Au2Al [Cmmm] by r²SCAN → electronic DOS in a window of about ±0.2 eV centered on the Fermi energy 0.203 states/eV per atom
LiGaSeS [I212121], +1.5% biaxial strain in the (001) plane, other dimensions held by HSE → computed energy gap 3.6 eV
monoclinic Ga4BNP4 [Cm] by HSE → volume 16 Å³/atom
rhombohedral BaAuGe2 [R-3m] by GGA-PBEsol → electronic DOS in a window of about ±0.2 eV centered on the Fermi energy 0.320 states/eV per atom, Fermi velocity averaged over the Fermi surface 6.782 10⁵ m/s, Voigt–Reuss–Hill shear modulus 24.90 GPa, modulus of elasticity (Hill average) 65.87 GPa, elastic stiffness coefficient c11 115.2 GPa, elastic stiffness coefficient c12 51.29 GPa
Sc2VAlN [P4/mmm] by DFT-LDA → ΔH_f -1.1 eV per atom
orthorhombic rubidium tantalate (RbTaO3) [Cmmm] by SevenNet-0+D3(BJ) (machine-learned potential) → volume 14 Å³/atom; vs observed: RbTaO3 (C2/m): volume = 16.53 Å³/atom (diffraction)
YScSe2 [P4/mmm] by DFT-LDA → electronic DOS in a window of about ±0.2 eV centered on the Fermi energy 0.539 states/eV per atom, Fermi velocity averaged over the Fermi surface 6.932 10⁵ m/s
Ba4N2FI [R-3m] by HSE → CBM effective mass 0.60 m_0